crystal	symmetry	case	method	remark	result	experiment
YSrO<sub>4</sub>	Cm	-	PBEsol	-	VRH shear modulus G 25.15 GPa; polycrystalline Young's modulus (Hill) 68.57 GPa; Poisson's ratio ν<sub>H</sub> in the Hill approximation 0.363; polycrystalline longitudinal sound velocity 5.033 km s⁻¹; polycrystalline transverse sound velocity 2.333 km s⁻¹; Θ<sub>D</sub> (elastic) 321.5 K	-
Hf<sub>6</sub>CNO	P312	-1.5% [1-100] uniaxial strain	PBEsol	-	DOS near E<sub>F</sub> (about ±0.2 eV) 0.657 states/eV per atom; elastic strain energy 3.058 meV/atom; uniaxial stress σ (positive in tension) -4.144 GPa	-
InNaTe<sub>2</sub>	C2	-	PET-MAD-S 1.6 (machine-learned potential)	-	bulk modulus B<sub>0</sub> 22 GPa	-
InGa2AlSb4	R3m	-	vdW-DF3-opt1	-	computed electronic band gap 0.00 eV	-
GaBNAs	Amm2	-	HSE06+D3(BJ)	-	computed electronic band gap 2.37 eV	-
ordered Zn<sub>0.75</sub>Cd<sub>0.25</sub>Se	Amm2	-	HISS+SOC	-	computed electronic band gap 2.46 eV	Zn0.75Cd0.25Se (alloy, F-43m): band gap 2.46 eV (film, 15 K, photoluminescence)
Na<sub>2</sub>TeBr<sub>6</sub>	Fm-3m	-	r²SCAN	-	harmonic average of the effective mass of holes over crystal directions 1.409 m0	-
InNi<sub>4</sub>Sc	F-43m	-	PBEsol	-	DOS near E<sub>F</sub> (about ±0.2 eV) 0.739 states/eV per atom; free-carrier plasma energy averaged over all directions 3.334 eV; orientation-averaged ρλ product 12.32 10⁻¹⁶ Ω m²	-
MgCaBa	I4mm	(110) in-plane biaxial strain of +2%, no out-of-plane cell relaxation	LDA	-	computed electronic band gap 0.00 eV	-
SnBaLi<sub>2</sub>O<sub>4</sub>	I-42m	cell parameters taken from Li<sub>2</sub>BaGeO<sub>4</sub>	PBEsol	without LO-TO splitting	top zone-centre optical mode 642 cm^-1	-
YLaP<sub>2</sub>	P4/mmm	-	MS2	doubtful: it includes the strain energy of another functional's geometry	energy of mixing ΔE<sub>mix</sub> (reference states: LaP and YP, both in space group Fm-3m) 49.85 meV/atom	-
Au<sub>2</sub>RbCs<sub>3</sub>AsP	Pm	-	r²SCAN	without LO-TO splitting	top zone-centre optical mode 289 cm^-1	-
Co<sub>3</sub>WSi<sub>4</sub>	R3	-	GFN1-xTB (tight binding)	-	lowest zone-center optical phonon frequency (negative if imaginary) 88.27 cm^-1	-
SrCaCl4	P4/mmm	-	rVV10	-	volume per atom 26.7 A^3/atom	-
cubic dititanium carbide	-	-	r²SCAN	-	Poisson's ratio ν<sub>H</sub> in the Hill approximation 0.270; polycrystalline longitudinal sound velocity 7.571 km s⁻¹; polycrystalline transverse sound velocity 4.250 km s⁻¹; Θ<sub>D</sub> (elastic) 593.0 K	-
ZrHf<sub>2</sub>GeO<sub>8</sub>	C222	-	LDA	-	volume per atom 12.8 A^3/atom	-